Computed values

Task: estimate the G0W0+BSE result for CrVO4-type GaPO4.
Answer: refractive index n at 589 nm with electron-hole interaction 1.783
When GaPO4 (quartz type, P3121) is measured, the refractive index is 1.603 (at 589 nm).

Task: estimate the LDA result for alpha-cristobalite GeO2 (P41212) (-2.4% uniaxial strain along [110]).
Answer: hole conductivity effective mass (directional harmonic mean) 2.254 m₀, energy relative to the unstrained structure 0.848 meV atom⁻¹ and uniaxial tensile stress (negative in compression) -0.758 GPa

Q: What does r2SCAN0 give for CuCNS (P6_3mc) (-2.4% uniaxial strain parallel to [1-100])?
A: The calculated Eg is 3.85 eV.
In the lab, unstrained CuCNS (P63mc) shows a band gap of 3.6 eV.

Q: What does HSE06 give for Ti2IrAl5 (C2/m)?
A: The average volume per atom is 15.3 Å³/atom.

Q: What does BLYP give for Zr3Ti3GaBi2 (P-62m) (+2.4% biaxial strain in the (0001) plane)?
A: The density of states within about 0.2 eV of the Fermi energy is 0.459 states/eV per atom.

Q: What does TASK give for Ru4SiGe (Pmn21)?
A: The density of states within about 0.4 eV of the Fermi energy is 0.756 states/eV per atom.

Task: estimate the rev-vdW-DF2 result for VSCl (C2/m) (-1.6% uniaxial strain parallel to [010]).
Answer: energy relative to the unstrained structure 2.006 meV atom⁻¹ and uniaxial tensile stress (negative in compression) -1.760 GPa

Q: What does HSE06 give for GaCu2Ag (P4/mmm)?
A: The elastic stiffness coefficient c44 is 74.50 GPa.

Task: estimate the GW (G₀W₀@r2SCAN) result for MgAl10O16 (R3m) (-1.6% uniaxial strain parallel to [1-100]).
Answer: calculated Eg 7.66 eV

Task: estimate the r2SCAN+D3(BJ) result for Pb3Zn3Se4Te2 (P3m1) (remark: doubtful: it includes the strain energy of another functional's geometry).
Answer: formation enthalpy -0.49 eV atom⁻¹

Q: What does r2SCAN give for InAl4P4Sb (R3m) (+3% biaxial strain in the (0001) plane, other dimensions held)?
A: The hole conductivity effective mass (directional harmonic mean) is 0.288 m₀, the energy relative to the unstrained structure is 22.57 meV atom⁻¹ and the mean in-plane stress (negative in compression) is 4.905 GPa.

Task: estimate the r2SCAN result for TiAl2 (Pmmn) (+0.75% biaxial strain in the (001) plane).
Answer: density of states within about 0.2 eV of the Fermi energy 0.622 states/eV per atom, energy relative to the unstrained structure 0.985 meV atom⁻¹ and mean in-plane stress (negative in compression) 1.473 GPa

Task: estimate the r2SCAN+D3(BJ) result for Rn (P63/mmc).
Answer: hole conductivity effective mass (directional harmonic mean) 1.279 m₀, shear modulus (VRH average) 1.97 GPa, isotropic Young's modulus in the Voigt–Reuss–Hill (VRH) scheme 4.91 GPa, elastic stiffness coefficient c11 6.11 GPa and elastic stiffness coefficient c12 2.29 GPa

Q: What does PBEsol give for Cs2TeAt6 (I4/mmm)?
A: The effective mass of electrons is 0.13 m₀.

Task: estimate the r2SCAN+D3(BJ) result for HfTiSSe2Te (Pm) (+2.25% shear strain between [001] and [010]) (remark: doubtful: the cells may differ in a second way, such as a distortion that only some of them made, so their differences needn't come from the stated change).
Answer: mean nearest-neighbour (NN) spacing 2.543 Å, min. Hf–1NN distance 2.507 Å and longest Hf–X distance (X = first-shell neighbor) 2.872 Å

Task: estimate the PBEsol+SOC result for HfTiVTe6 (P3m1) ((0001) in-plane biaxial strain of +1.6%).
Answer: density of states within about 0.2 eV of the Fermi energy 0.611 states/eV per atom, largest single-site spin moment (m_max) 1.505 μB and maximum magnitude of the site-projected orbital moment 0.038 μB

Q: What does r2SCAN give for Ta8Cr (I4/mmm) (remark: without LO-TO splitting)?
A: The ω_max(Γ) is 203 cm^-1.

Task: estimate the mBEEF result for TaNb2WSe8 (P-6m2).
Answer: density of states within about 0.4 eV of the Fermi energy 0.545 states/eV per atom

Task: estimate the HSE06 result for Mg6MnAs2 (P-62m) (P-62m-type order, 50% pairs of dissimilar atoms).
Answer: density of states within about 0.4 eV of the Fermi energy 0.243 states/eV per atom, spin polarization ratio near the Fermi energy -65.58 % and largest single-site spin moment (m_max) 4.242 μB

Q: What does r2SCAN give for SrAg2C2O6 (P-3) (remark: doubtful: it includes the strain energy of another functional's geometry)?
A: The formation enthalpy is -1.52 eV atom⁻¹.

Task: estimate the PET-OMat-S (machine-learned potential) result for Pd2CuGa (P4/mmm) (remark: without LO-TO splitting).
Answer: ω_max(Γ) 215 cm^-1

Task: estimate the LDA result for Au3AgIn4 (R3).
Answer: average volume per atom 20.1 Å³/atom

Q: What does MS2 give for Nb3Co2Rh (Cm)?
A: The calculated Eg is 0.00 eV.

Task: estimate the PBEsol+DMFT result for MnCoP (P-62m) (same cell size and shape as MnRhP).
Answer: largest long-lived d-shell local moment in the paramagnetic state 3.391 μB and maximum short-time (τ = 0) d-shell moment 3.578 μB